Computed values

KSrSb (F-43m)
functional: r²SCAN
computed band gap: 1.76 eV

Y2ScNiCu2Al3 (Amm2)
functional: HSE12s
computed band gap: 0.00 eV

AsPO4 (Cmcm)
functional: vdW-DF3-opt2
computed band gap: 3.69 eV

RbHS (P21/m), (010)-plane biaxial strain: +1.5%, cell clamped out of plane
functional: HSE
computed band gap: 4.17 eV

MgZn3TeS2Se (Amm2)
functional: DD-r²SCANH+SOC
computed band gap: 2.10 eV

MgLa2YN (P4/mmm)
functional: r²SCAN
computed band gap: 0.00 eV

cubic antiperovskite Ca3GeO (Pm-3m), uniaxial ε_[001] = +1.5%, ε_⊥ = 0
functional: MS2
computed band gap: 0.19 eV
expt.: unstrained Ca3GeO (Imma): band gap = 0.8 eV (powder, diffuse reflectance)

RbLi2BiBr3Cl3 (P1)
functional: GGA-PBEsol
computed band gap: 3.49 eV

Sn2GeSi5 (R3m)
functional: HISS
computed band gap: 0.72 eV

Ga2Sc2AlN5 (R3m)
functional: HSE
computed band gap: 1.84 eV

CdSiN2 (I-42d), (001) biaxial strain, ε = -2.25%
functional: HSE
computed band gap: 3.09 eV

T′-La2CuO4, (110) biaxial strain, ε = +3%
functional: HSE
computed band gap: 0.00 eV

Hf2ZrC2 (R-3m)
functional: HSEsol
computed band gap: 0.00 eV

Pt2CuB (Imma)
functional: HSE
computed band gap: 0.00 eV

Cd3HgSb4As4 (R3m), (0001) biaxial strain, ε = +4.5%
functional: r²SCAN-L
computed band gap: 0.00 eV

CuCd2GaSe4 (I-4), (110) biaxial strain, ε = -1.2%
functional: DD-r²SCANH
computed band gap: 1.26 eV

BeHgMg2Te4 (R3m)
functional: HSE
computed band gap: 1.67 eV

CsRbSn2O3 (R-3m), (10-10) biaxial strain, ε = -0.8%
functional: HISS
computed band gap: 1.95 eV

orpiment (As2S3) (P21/c)
functional: HSE06+D3(BJ)
computed band gap: 2.77 eV
expt.: band gap = 2.5 eV (monoclinic)

Fe3Ni3SbAs2 (P-62m)
functional: HSE
remark: not the ground state
computed band gap: 0.00 eV

Y2O2Te (I4/mmm), uniaxial ε_[100] = +1.6%, ε_⊥ = 0
functional: DFT-LDA
computed band gap: 0.92 eV

ScInN2 (P4/nmm), (001) biaxial strain, ε = +0.75%
functional: SCAN
computed band gap: 0.91 eV

AlB2-type CrB2, under +0.75% shear between [1-100] and [11-20]
functional: PBEsol+DMFT
computed band gap: 0.00 eV
expt.: unstrained CrB2 (P6/mmm): band gap = 0 eV (a metal, no gap)

GeSi4C5 (R3m), in the SnSi4C5 lattice
functional: HISS
computed band gap: 2.59 eV